First-principles data

CeCu2In [Fm-3m], (110) surface / r2SCAN meta-GGA / surface energy 1.16 J/m2
YSeF [P63/mmc] / an estimate of Ce³⁺'s light (PBEsol ΔSCF and a learned potential's force constants, scaled to measurement) / estimated energy of Ce³⁺'s 5d-4f emission 2.33 eV
GaCrTeO6 [P42nm] / r²SCAN+rVV10 (remark: or more) / hole mass in the heaviest direction 50 mₑ
Bi12GeO20 [I23], interstitial Cd / the study of a defect (r²SCAN, against HSE06's band edges, with one trapped carrier's self-interaction removed) / defect's formation energy in mid-gap, under the growth that favours it 2.00 eV / interstitial's formation energy in mid-gap, from its element 1.65 eV
KLaSiSe4 [P21] / r2SCAN meta-GGA / theoretical band gap 2.67 eV
Sc6Sb5Se [C2/m], (10-1)-oriented surface / r2SCAN meta-GGA / work function 3.96 eV
BaCr(PO4)2 [C2/m] / r²SCAN+U / bulk modulus 74 GPa
Ba3La8CuF32 [Cm] / GGA-PBEsol (remark: the magnetic order is undecided) / largest atomic moment 0.71 μB / magnetisation 0.02 T / lead of parallel spins over the best other order 0.0 meV per magnetic atom
Ta2CrRe [Fm-3m] / r2SCAN meta-GGA (remark: the magnetic order is undecided) / largest atomic moment 1.06 μB / magnetisation 0.14 T / size of the spin polarisation at Fermi level 54 % / lead of parallel spins over the best other order 4 meV per magnetic atom
KNbWO6 [Ima2] / HSE06 hybrid DFT / theoretical band gap 4.67 eV
V6MnGa [Pm-3], (211)-oriented surface / r2SCAN meta-GGA / work function 4.14 eV
LaPd3Pt2 [P6/mmm], (30-31)-oriented surface / r2SCAN meta-GGA / work function 4.17 eV